Computed values

formula & symmetry & case & functional & remark & result & measured \\
\hline
alpha-cobalt & P63/mmc & Ge_{Co}, 1 in every 36 substituted & r2SCAN+rVV10 & - & energy of substitution -0.06 eV & - \\
Hf3Ge2 & P4/mbm & W_{Ge}, 1 in every 12 substituted & DFT (r2SCAN) & - & energy of substitution 3.29 eV & - \\
Ca3SnSe4 (110) surface & P4/mmm & slab thickness = 5.9 Å & DFT (PBEsol) & - & VBM depth below vacuum 4.21 eV & - \\
InGa3Al3Sb7 & Imm2 & - & hybrid DFT (HSE06) & - & calculated largest energy gap near the Fermi level 1.077 eV; calculated gap between the highest occupied and lowest unoccupied levels 1.077 eV & - \\
Zr3Sc5Pb8 & Cm & - & optB86b-vdW & doubtful: it includes the strain energy of another functional's geometry & alloy formation enthalpy from the Pnma parent compounds ScPb and ZrPb -2.003 meV per atom & - \\
In2Sb2Se3Te3 & C2/m & two-dimensional crystal, layer number N = 1 & DFT (LDA) & - & electronic density of states near the Fermi level (within about 0.2 eV) 0.467 states/eV per atom & - \\
CdO & Pm-3n & neutral O vacancy, 24-atom cell & DFT (r2SCAN) & - & median ħω of optical transitions 3.115 eV & - \\
Hf2ZrTiN2 (010) surface & Amm2 & slab thickness = 15.0 Å & r2SCAN+SOC & - & electronic density of states near the Fermi level (within about 0.2 eV) 0.659 states/eV per atom & - \\
V2Pd3 & Cmcm & - & r2SCAN+rVV10 & - & electronic density of states near the Fermi level (within about 0.2 eV) 1.241 states/eV per atom & - \\
MgCu2V2O8 & C2/m & Cl_{O} (next to 2 Cu and 1 V), 1 in every 16 substituted & DFT (PBEsol) & not the ground state & electronic density of states near the Fermi level (within about 0.4 eV) 0.223 states/eV per atom; near-E_F spin polarization -23.36 %; total magnetization of the cell 2.893 μ_B; largest on-site spin moment 0.525 μ_B & - \\
CsKIn2I4 & P2/m & neutral Cs_{K}, 32 atoms per supercell & DFT (r2SCAN) & - & calculated largest energy gap near the Fermi level 2.618 eV; calculated gap between the highest occupied and lowest unoccupied levels 2.618 eV & - \\
Fe5Ge & P-3m1 & - & DFT (LDA) & - & electronic density of states near the Fermi level (within about 0.4 eV) 0.918 states/eV per atom; near-E_F spin polarization -12.86 %; largest on-site spin moment 2.363 μ_B & - \\
W2S3Te & - & substitutional vanadium impurity at the tungsten site (next to 5 S and 1 Te) in a sheet, 1 in every 12 substituted & DFT (LDA) & doubtful: the moment doesn't fit the electron count, so bands are partly filled on this k-mesh & total magnetization of the cell 0.805 μ_B; largest on-site spin moment 0.281 μ_B & - \\
cinnabar mercury telluride & - & Ge_{Te}, 16.7% Ge doping & PBEsol+D3(BJ) & - & calculated gap between the highest occupied and lowest unoccupied levels 0.000 eV & - \\
Zr2BTe (11-20) surface & P63/mmc & slab thickness = 7.2 Å & DFT (PBEsol) & - & nearest-neighbor distance averaged over all atoms 2.429 Å; film thickness (nucleus to nucleus) 6.132 Å; shortest interatomic distance d_min 2.278 Å & - \\
Hf2Pt3S7Se3 & - & two-dimensional crystal & DFT (PBEsol) & doubtful & electron affinity 4.72 eV & - \\
Ta11Nb & Cmmm & Pb_{Ta} (site 2 of 5), 9.09% Pb doping & DFT (r2SCAN) & - & electronic density of states near the Fermi level (within about 0.4 eV) 0.896 states/eV per atom & - \\
ScHf2Zn9 (100) surface & C2/m & slab thickness = 4.2 Å & DFT (PBEsol) & - & electronic density of states near the Fermi level (within about 0.2 eV) 0.954 states/eV per atom & - \\
Cu2SiTe3 & Fdd2 & (010) surface, 18.7 Å film & DFT (PBEsol) & - & surface formation energy 0.40 J m-2 & - \\
Co2Pt & - & (110) thin film, around 7 Å thick, {100} surface in the parent cubic setting, substitutional Fe on the outermost Co sites & BEEF-vdW & - & work function φ 5.13 eV & - \\
Co3PdNi2 (11-20) surface & P-6m2 & slab thickness = 7.6 Å & r2SCAN+rVV10 & - & electronic density of states near the Fermi level (within about 0.2 eV) 0.940 states/eV per atom; near-E_F spin polarization -66.81 %; largest on-site spin moment 2.197 μ_B & - \\
Ba2CaAu (11-20) surface & R3m & slab thickness = 6.7 Å & DFT (r2SCAN) & - & nearest-neighbor distance averaged over all atoms 3.277 Å; film thickness (nucleus to nucleus) 4.617 Å; shortest interatomic distance d_min 2.918 Å & - \\
Mg2Cd3S2Se3 (010) surface & Cm & slab thickness = 6.3 Å & DFT (r2SCAN) & - & electron affinity 3.61 eV & - \\
Ta3IrRh2 & P4/mmm & - & PET-MAD-S 1.6 (machine-learned potential) & without LO-TO splitting & ω_max(Γ) 179 cm⁻¹ & - \\
CaNiSiGe2 & I4mm & - & DFT (PBEsol) & - & bulk elastic modulus 94 GPa & - \\
In4Ga4SSe7 & Cm & Cd substituting for Ga (site 1 of 4), 1 in 8 & MACE-MPA-0+D3(BJ) (machine-learned potential) & - & energy of substitution 0.65 eV & - \\
Pd6BBi2 & Fm-3m & (111) surface, 19.3 Å film & DFT (PBEsol) & - & surface formation energy 0.91 J m-2 & - \\
BaPbCl4 & P4/mmm & - & DFT (LDA) & - & hole effective mass (harmonic mean over directions) 1.537 m0 & - \\
SrLaO4 & Cm & - & r2SCAN+D3(BJ)-ATM & - & electronic density of states near the Fermi level (within about 0.2 eV) 1.169 states/eV per atom & - \\
AgBrCl & Cm & sheet, 2 layers & r2SCAN+D3(BJ) & - & calculated bandgap 0.00 eV & - \\
Y2Au2Pb & P42/mnm & Ag_{Pb}, 1 in every 8 substituted & hybrid DFT (HSE06) & doubtful: it includes the strain energy of another functional's geometry & energy of substitution 0.67 eV & - \\
fergusonite YNbO4 & C2/c & Br substituting for O (4-fold site), 1 in 16 & DFT (PBEsol) & - & calculated largest energy gap near the Fermi level 3.095 eV; calculated gap between the highest occupied and lowest unoccupied levels 0.146 eV & undoped YNbO4 (monoclinic fergusonite, C2/c): band gap 4.55 eV (powder, UV-vis diffuse reflectance) \\